Computed values

r2SCAN predicts that Y₃VO₆ (R-3, No. 148) has a maximum zone-center phonon frequency without the nonanalytic correction of 632 cm-1, a fraction of the total IR intensity in the strongest line of 21 %, a band strength A of the most intense infrared absorption of 1876 km/mol per formula unit and a ΣI_IR/V (all modes) of 65.11 km/mol per Å³.
r2SCAN gives HfSnO₄ (P2/c, No. 13) a maximum zone-center phonon frequency without the nonanalytic correction of 761 cm-1, an absolute Raman efficiency of the dominant line in the 120–400 cm⁻¹ window of 39.7 10⁻⁹ per cm and steradian, a fraction of the full spectrum's integrated Raman intensity due to the strongest line from 120 to 400 cm⁻¹ of 11 % and a Raman efficiency summed over all non-longitudinal modes between 120 and 400 cm⁻¹ of 113.3 10⁻⁹ per cm and steradian.
r2SCAN+rVV10 predicts that Ag₂In₂TeSe₃ (C2, No. 5) has a maximum zone-center phonon frequency without the nonanalytic correction of 208 cm-1, a fraction of the total IR intensity in the strongest line of 19 %, a band strength A of the most intense infrared absorption of 213 km/mol per formula unit and a ΣI_IR/V (all modes) of 4.93 km/mol per Å³.
In experiments on Bi2WO6 (orthorhombic Aurivillius, Pca21), the highest zone-centre phonon is 816 cm⁻¹ (powder, 300 K, Raman). r2SCAN gives bismuth tungsten oxide (Bi₂WO₆) (Aea2, No. 41) a maximum zone-center phonon frequency without the nonanalytic correction of 986 cm-1, a fraction of the full-spectrum IR intensity in the strongest line between 770 and 1250 cm⁻¹ of 1 %, an IR intensity of the strongest mode between 770 and 1250 cm⁻¹ of 66 km/mol per formula unit, a total IR intensity per unit volume between 770 and 1250 cm⁻¹ of 0.953 km/mol per Å³ and a frequency of the strongest IR mode between 770 and 1250 cm⁻¹ of 797 cm-1.